First-principles data

## cubic boron arsenide, ε_biax = -1.6% in the (111) plane
PBE0 results
calculated band gap: 2.44 eV
experiment: unstrained BAs (zincblende, F-43m): band gap = 1.83 eV (single crystal, UV-Vis transmission)

## C2 Hf1 N1 Ti2 (space group No. 164)
PBE results
calculated band gap: 0.00 eV

## YPd2In (space group Fm-3m), on the lattice of YAu2In
LDA results
calculated band gap: 0.00 eV

## zinc-blende ZnSe (space group F-43m)
HSE06@PBE results
calculated band gap: 2.35 eV
experiment: band gap = 2.7 eV (zincblende, 298 K)

## SiC (space group P3m1), +2% uniaxial strain along [1-100]
WC results
calculated band gap: 0.45 eV
experiment: unstrained SiC (phase not stated): band gap = 2.3 eV (298 K, one of two polymorphs)

## rock salt yttrium monosulfide, -1% uniaxial deformation along [110]
r2SCAN results
calculated band gap: 0.00 eV
experiment: unstrained YS (Fm-3m): band gap = 0 eV (a metal, no gap)

## BN (boron nitride) (space group No. 216), under 4 GPa
HSE06 results
calculated band gap: 5.97 eV
experiment: BN (zincblende, F-43m) at ambient pressure: band gap = 6.4 eV (300 K)

## CaZn2As2 (space group P-3m1)
r2SCANh results
calculated band gap: 1.48 eV

## NaLi2Sb (sodium lithium antimonide) (space group No. 225), under 2.5 GPa
GW (G₀W₀@PBE) results
calculated band gap: 1.54 eV

## B3 beryllium telluride, +2% uniaxial deformation along [111]
HSE06 results
calculated band gap: 2.57 eV
experiment: unstrained BeTe (zinc blende, F-43m): band gap = 2.8 eV (300 K, indirect, optical reflection)

## rock salt strontium telluride
GW (G₀W₀@PBE) results
calculated band gap: 2.74 eV
experiment: smallest direct gap = 3.6 eV (optical spectroscopy)

## fluorite ceria, ε_biax = +2% in the (001) plane
r2SCANh results
calculated band gap: 2.87 eV
experiment: unstrained CeO2 (Fm-3m): band gap = 3.19 eV

## intermetallic IrCu (space group No. 187)
RPBE results
calculated band gap: 0.00 eV

## ScLiS2 (scandium lithium sulfide) (space group No. 156)
PBEsol results
calculated band gap: 1.73 eV

## α-lithium aluminate
PBEsol results
calculated band gap: 6.37 eV

## B1 strontium sulfide
r2SCAN results
calculated band gap: 2.90 eV
experiment: band gap = 4.3 eV (face-centred cubic)